Calculations on CaInGeH (P3m1, trigonal) with SevenNet-0 (machine-learned potential) yield a cell volume per atom of 20 Å3/atom.
Calculations on CuBiOTe (P4/nmm) with r²SCAN+SOC yield a density of states within about 0.2 eV of the Fermi energy of 0.102 states/eV per atom.
With r²SCAN, we obtain for Cd$_{2}$HgZnSe$_{3}$S (Pmm2, orthorhombic) a cell volume per atom of 26 Å3/atom.
Calculations on La2Sn2Te (R-3m) with HSE yield a density of states within about 0.2 eV of the Fermi energy of 0.318 states/eV per atom.
With PET-OMAD-S (machine-learned potential), we obtain for the tin silicide Sn$_{3}$Si$_{7}$ (I$\bar{4}$m2, tetragonal) (under 0.5 GPa) (remark: without LO-TO splitting) an ω$_{max}$(Γ) of 470 cm-1.
Calculations on the thallium selenide Tl$_{2}$Se$_{5}$ (I4/m, tetragonal) with MS-PBEl yield a ΔE$_{f}$ of 0.0 eV/atom.
With rSCAN, we obtain for CaZrCo2 (P4/mmm) (on the lattice of CaZrIr2) a density of states within about 0.2 eV of the Fermi energy of 0.763 states/eV per atom, a near-E$_{F}$ spin polarization of -26.70 % and a max. atomic spin moment m$_{s}$ of 1.358 μB.
Calculations on lanthanum hafnate (C2/m, monoclinic) with HSE yield a theoretical smallest direct gap of 5.825 eV.
With HSE, we obtain for the Zr-Al compound Zr$_{5}$Al (Cmmm, orthorhombic) a lowest zone-centre optic mode frequency (negative when imaginary) of 105.7 cm-1.
With PET-MAD-S 1.6 (machine-learned potential), we obtain for the cesium gold arsenide Cs$_{2}$AuAs (Cmcm, orthorhombic) a B$_{0}$ of 17 GPa.
Calculations on Ga2InAlN2As2 (Pm) with optB88-vdW (remark: doubtful: it includes the strain energy of another functional's geometry) yield an energy of mixing ΔE$_{mix}$ (reference states: InGaNAs and AlGaNAs, both in space group Pmc21) of 27.97 meV/atom.
With r²SCAN+D4, we obtain for the magnesium zinc selenide MgZnSe$_{2}$ (P$\bar{4}$m2, tetragonal) a theoretical smallest direct gap of 2.440 eV.
With LDA, we obtain for SnSTe (P3m1, trigonal) a cell volume per atom of 25 Å3/atom.
Experimentally, unstrained GaN (zincblende, F-43m) has a band gap of 3.3 eV (0 K). With r²SCAN, we obtain for β-gallium nitride (+1.2% [110]/[001] shear strain) a theoretical bandgap of 2.1 eV.
Calculations on V$_{3}$TiC$_{2}$Ge$_{2}$ (P3m1, trigonal) with r²SCAN yield an electron-phonon resistivity at 300 K of 37 μΩ·cm.
With SevenNet-l3i5 (machine-learned potential), we obtain for SrLaAg2Sn2 (P-3m1) a B$_{0}$ of 46 GPa.
Calculations on the Ta-Nb-V compound TaNbV$_{4}$ (F$\bar{4}$3m, cubic) with HSE yield a lowest zone-centre optic mode frequency (negative when imaginary) of 135.9 cm-1.
With r²SCAN, we obtain for the strontium magnesium gold silicide SrMgAu$_{2}$Si$_{2}$ (P$\bar{3}$m1, trigonal) a lowest zone-centre optic mode frequency (negative when imaginary) of 58.03 cm-1.
Calculations on the La-Ni-Ir compound La$_{4}$NiIr$_{3}$ (Pm, monoclinic) with PET-OMat-S (machine-learned potential) yield a cell volume per atom of 30 Å3/atom.
Calculations on Mg$_{5}$ZnS$_{3}$Se$_{3}$ (R3, rhombohedral) with GGA-PBEsol yield a cell volume per atom of 24 Å3/atom.
Calculations on bct silicon (I4/mmm, tetragonal) (+1.5% strain along the [001] axis, no transverse cell relaxation) with SCC-DFTB (tight binding) yield an energy difference ΔE with respect to the unstrained lattice of 2.686 meV/atom and a uniaxial normal stress (compression negative) of 2.623 GPa.
In the lab, unstrained Fe3Ge (Pm-3m) shows an ordered moment of 2.2 μB (for Fe, magnetization and Mossbauer spectroscopy). Calculations on the iron germanide Fe$_{3}$Ge (Pm$\bar{3}$m, cubic) (uniaxial strain ε = -2% along [111]) with LDA yield a density of states within about 0.2 eV of the Fermi energy of 0.953 states/eV per atom, an average Fermi velocity of 2.035 10⁵ m/s, a near-E$_{F}$ spin polarization of -66.64 % and a max. atomic spin moment m$_{s}$ of 2.094 μB.
With r²SCAN, we obtain for Ca4Ga6O13 (I-43m) (on the lattice of Ca4Al6O13) (remark: without LO-TO splitting) an ω$_{max}$(Γ) of 790 cm-1.
Calculations on L12 Pt$_{3}$Ag (uniaxial strain ε = -1.6% along [001]) with LDA (remark: doubtful) yield a density of states within about 0.2 eV of the Fermi energy of 0.878 states/eV per atom.